Compound  Space group  Case  lab value  Functional  Remark  Result
SrPdCu4  P-6m2  -  -  r2SCAN  -  formation enthalpy -0.2 eV per atom
tetragonal TiNiPd2  P4/mmm  -  -  EAM (force field)  -  softest optical mode frequency at q = 0 (negative if unstable) 116.4 1/cm
trigonal calcium magnesium nitride  P-3m1  [0001] axis strained uniaxially by -2.25%  unstrained CaMg2N2 (trigonal P-3m1): band gap = 3.2 eV (powder, 300 K, diffuse reflectance)  BLYP  -  calculated direct gap Eg,dir 2.247 eV
hexagonal LaTeF  P-6m2  -  -  PBEsol  -  directionally averaged hole effective mass (harmonic mean) 0.317 m0; G_VRH 40.66 GPa; aggregate Young's modulus Y (VRH) 103.6 GPa; total-energy difference E − E_P63/mmc -11.48 meV/atom; polycrystalline Poisson's ratio ν (Hill average) 0.274
tetragonal ordered InAs0.8Sb0.2  I-4m2  -  -  r2SCAN  without LO-TO splitting  highest phonon wavenumber at q = 0 (without LO–TO splitting) 221 1/cm
triclinic In2GaAlSb3As  P1  +1% equibiaxial strain in (001)  -  r2SCAN  -  average volume per atom 31 Å³/atom
tetragonal TiSnO4  I-4m2  -  -  PET-OMat-S+D3(BJ) (machine-learned potential)  -  E_mix (ref. TiO2 and SnO2, both I41/amd) 47.90 meV/atom
tetragonal ordered W0.5Mo0.5Pt  P4/mmm  -  -  SCAN  -  electronic density of states near the Fermi level (within about 0.2 eV) 0.694 states/eV per atom; avg. Fermi velocity vF 4.766 10⁵ m/s